First-principles data

Crystal	Symmetry	Case	Functional	Remark	ΔH<sub>f</sub> [eV atom⁻¹]	lab value
ordered Ag<sub>2</sub>In<sub>0.5</sub>Ga<sub>2.5</sub>	#8	-	r²SCAN	doubtful: it includes the strain energy of another functional's geometry	0.08	-
AgNi<sub>8</sub>CuSn<sub>2</sub>	#156	-	SCAN+rVV10	doubtful: it includes the strain energy of another functional's geometry	0.09	-
Pt<sub>6</sub>Ga<sub>8</sub>Si	#148	-	PET-MAD-S 1.6 (machine-learned potential)	-	-0.63	-
Sc<sub>5</sub>Al<sub>3</sub>	#140	-	r²SCAN	-	-0.39	-
SrTaNiAs<sub>2</sub>	#119	-	LDA	-	-0.66	-
Zn<sub>3</sub>SiO<sub>2</sub>F<sub>6</sub>	#164	-	r²SCAN+D3(BJ)	-	-2.57	-
V15Mn	Cmmm	-	PET-OMat-S (machine-learned potential)	-	-0.04	-
MnGe<sub>2</sub>F<sub>6</sub>	#2	-	r²SCAN+rVV10	doubtful: it includes the strain energy of another functional's geometry	-2.46	-
YCu	#63	-	r²SCAN	-	-0.25	YCu (Pm-3m): formation enthalpy = -39 kJ/mol
SnGeSe<sub>3</sub>	#162	-	rev-vdW-DF2	-	-0.30	-
MnFe<sub>3</sub>Co<sub>2</sub>Pt<sub>4</sub>	#25	-	GGA-PBEsol	doubtful	-0.10	-
NbReSTe3	P3m1, #156	-	optB88-vdW	doubtful: it includes the strain energy of another functional's geometry	-0.18	-
Cs<sub>2</sub>CaSnO<sub>4</sub>	#2	P-1 order	GGA-PBEsol	-	-1.93	-
Sr<sub>2</sub>In<sub>6</sub>Cd	#164	-	r²SCAN+rVV10+SOC	-	-0.42	-
Na<sub>2</sub>GaI<sub>3</sub>	#12	C2/m order	MACE-MPA-0 (machine-learned potential)	-	-1.09	-
RhNiAgRu3	Amm2	-	RPA@r²SCAN	-	0.48	-